Calculated properties

a PtTeY₂(112̄0) slab (R3̄m, No. 166) (10.2 Å thick) was studied in HISS, where its calculated VBM–CBM gap equals 0.00 eV. Ti5IrGa2 (I4/mmm) was studied in r²SCAN+D3(BJ), where its calculated VBM–CBM gap equals 0.00 eV. Within HSE03, an ordered PbS₀.₅Se₀.₅(110) slab (P4/nmm, No. 129) (12.3 Å thick) is found to have a calculated VBM–CBM gap of 1.71 eV. In experiments on bulk PbS0.5Se0.5 (alloy, Fm-3m), the band gap is 0.33 eV (300 K). NbO₂ (Cmcm, No. 63) was studied in HSE06, where its calculated VBM–CBM gap equals 0.00 eV. In the lab, NbO2 (I41/a) shows a band gap of 0.88 eV. Within HSE06, a (110) surface slab of AlCoCuIr (thickness ~8 Å, Ru replacing the outermost Al atoms) is found to have a calculated VBM–CBM gap of 0.00 eV. an AsLa₄Te₃(101̄0) slab (R3̄m, No. 166) (6.4 Å thick) was studied in SG4, where its calculated VBM–CBM gap equals 0.00 eV. Within r²SCAN+D3(BJ), the (110) surface of NaAuC2 (P4/mmm) (13.1 Å film) is found to have a calculated VBM–CBM gap of 1.48 eV. a Co₃Fe₅Pt₂(110) slab (P4/mmm, No. 123) (7.7 Å thick) was studied in HSE06, where its calculated VBM–CBM gap equals 0.00 eV. Within HSE06, a Te₃Ti₂(010) slab (C2/m, No. 12) (3.7 Å thick) is found to have a calculated VBM–CBM gap of 1.16 eV. Within HSE03+SOC, an Ag₂AlBa(101̄0) slab (P6₃/mmc, No. 194) (11.9 Å thick) is found to have a calculated VBM–CBM gap of 0.00 eV. Within SCAN+rVV10, an Al(0001) slab (R3̄m, No. 166) (14.0 Å thick) is found to have a calculated VBM–CBM gap of 0.00 eV. Experimentally, bulk Al (Fm-3m) has a band gap of 0 eV (a metal, no gap). Within HSE06+D3(BJ), a sheet of TcCl3 (C2/m) (2 layers) (remark: doubtful) is found to have a calculated VBM–CBM gap of 0.87 eV. Within HSE06, a SrTe₄Y₂(010) slab (Cmcm, No. 63) (14.2 Å thick) is found to have a calculated VBM–CBM gap of 0.50 eV. Within PBEsol, a F₈Fe₂Hf(110) slab (I4̄2m, No. 121) (7.0 Å thick) (remark: doubtful: the gap is so narrow that the bands may be crossed or inverted) is found to have a calculated VBM–CBM gap of 0.10 eV. The (001) surface of Pt5Ge2 (C2/c) (11.1 Å film) was studied in HSE06, where its calculated VBM–CBM gap equals 0.00 eV. The (11-20) surface of Sn2Ge3Se2Te3 (R3m) (4.2 Å film) was studied in HISS, where its calculated VBM–CBM gap equals 1.55 eV.